Simulation summary

- monoclinic NaOH, under uniaxial strain of +3% in the [010] direction: GGA-PBEsol lowest optical phonon at the zone centre (negative if imaginary) -339.0 cm⁻¹
- monoclinic Mn2PBr (Cm, #8), under uniaxial strain of +2% in the [100] direction: r²SCAN magnetic moment 0.0 μB/atom
- trigonal YSc2N3 (P-3m1, #164): GGA-PBE density 4.857 g/cm³, mean distance to the nearest neighbour 2.311 Å, lattice constant a 3.290 Å, lattice constant c 8.053 Å, mean distance from the Y site to its 6 nearest neighbours 2.388 Å
- orthorhombic PdAgSi2 (Cmcm, #63): optB88-vdW density of states within about 0.2 eV of the Fermi level 0.399 states/eV per atom
- hexagonal TiBaS3 (P63/mmc, #194), P = 1.5 GPa: SevenNet-0 (machine-learned potential) volume 23 Å³/atom [experimental value: TiBaS3 (P63/mmc) at ambient pressure: volume = 22.92 Å³/atom (diffraction)]
- trigonal GaAl2In9Te3Se9 (P31m, #157), (0001) biaxial strain, ε = +2%: PBE+D3(BJ) lattice constant a 7.133 Å, lattice constant c 16.70 Å, density 5.078 g/cm³, mean distance to the nearest neighbour 2.671 Å, shortest distance from Ga to its first shell of neighbours 2.635 Å, longest distance from Ga to its first shell of neighbours 2.716 Å
- trigonal Al2Zn (P-3m1, #164), (0001) biaxial strain, ε = -3%: GGA-PBEsol (remark: doubtful: the k-mesh, or the interpolation on it, may be too coarse; without LO-TO splitting) highest zone-center phonon 267 cm-1
- trigonal TaTi2HfN4 (P3m1, #156): PET-OMAD-S (machine-learned potential) bulk modulus 263 GPa
- BaTiGe (P4/nmm), -0.8% biaxial strain in the (001) plane: SevenNet-l3i5 (machine-learned potential) energy relative to the unstrained cell 0.617 meV/atom, mean in-plane stress, positive in tension -0.405 GPa
- ScAlO3 (R3c), -2.4% uniaxial strain along [0001]: GGA-PBEsol mean transverse strain 0.434 %
- HfWAlC (P-6m2): GGA-PBE density of states within about 0.2 eV of the Fermi level 0.529 states/eV per atom
- monoclinic Hg2CdS3 (Cm, #8): Stillinger-Weber (force field) volume 25 Å³/atom
- tetragonal Al2PN (P-4m2, #115): GGA-PBE elastic constant C44 86.48 GPa
- tetragonal AuCdSb (P4/nmm, #129): LDA volume 24 Å³/atom
- Pd4GeSi3 (Pm): LAK (remark: doubtful: it includes the strain energy of another functional's geometry) formation energy -0.3 eV/atom
- orthorhombic Ta3ZrSi2 (Pmc21, #26), +3% (001) biaxial strain, out-of-plane dimension fixed: GGA-PBEsol density of states within about 0.4 eV of the Fermi level 0.605 states/eV per atom, energy relative to the unstrained cell 39.95 meV/atom, mean in-plane stress, positive in tension 11.91 GPa
- tetragonal Bi2PrO4I (P4/mmm, #123): HSE06 largest spin moment on one atom 1.859 μB
- TaZrCN (P3m1): PET-OMat-S (machine-learned potential) lowest optical phonon at the zone centre (negative if imaginary) 115.3 cm⁻¹
- monoclinic VBiMgO5 (P21/c, #14), (001) biaxial strain, ε = +1.6%: GGA-PBEsol (remark: doubtful) electron effective mass 2.87 m_e
- Hf2SnSiO8 (I-4m2): GGA-PBEsol volume 12 Å³/atom
- trigonal Fe2Mn (P-3m1, #164), (10-10) biaxial strain, ε = +0.75%: GGA-PBEsol density of states within about 0.2 eV of the Fermi level 1.300 states/eV per atom, mean Fermi velocity 2.614 10⁵ m/s, spin polarisation near the Fermi level 54.73 %, largest spin moment on one atom 2.077 μB
- ZrSiO4 (F-43m): GW (G₀W₀@PBE) calculated smallest direct gap 6.969 eV
- trigonal ZnCd2CaO4 (P3m1, #156): GGA-PBEsol hole mass (harmonic mean over directions) 0.863 m_e
- monoclinic Ni2PdCoGe4 (Pm, #6), under uniaxial strain of -1.5% in the [100] direction: optB86b-vdW density of states within about 0.2 eV of the Fermi level 0.320 states/eV per atom
- tetragonal NiPt2Co6Fe5 (P4mm, #99), under uniaxial strain of +1.5% in the [110] direction: PET-OMat-S (machine-learned potential) volume 12 Å³/atom
- rhombohedral AlGaP2 (R3m, #160), P = 3 GPa: GGA-PBEsol (remark: without LO-TO splitting) highest zone-center phonon 456 cm-1
- PtSn4 (Ccce): LAK (remark: doubtful: it includes the strain energy of another functional's geometry) formation energy -0.1 eV/atom
- PbCl2, sheet, +0.5% uniaxial strain along a shortest lattice vector: GGA-PBEsol (remark: doubtful) transverse strain in the plane 0.041 %
- tetragonal Pb2SSe (P4/mmm, #123), +3% strain along [001], no Poisson relaxation: BLYP energy relative to the unstrained cell 7.339 meV/atom, uniaxial stress, positive in tension 2.445 GPa
- monoclinic Ti3HfO8 (C2/m, #12): GGA-PBE (remark: doubtful) electron effective mass 0.92 m_e
- hexagonal Y2SSe2 (P-6m2, #187): revPBE calculated band gap 1.0 eV
- Ho6Sm2Ni5B12 (C2/m): GGA-PBE lattice constant a 27.12 Å, lattice constant b 3.632 Å, lattice constant c 7.241 Å, β of the conventional cell 105.3 °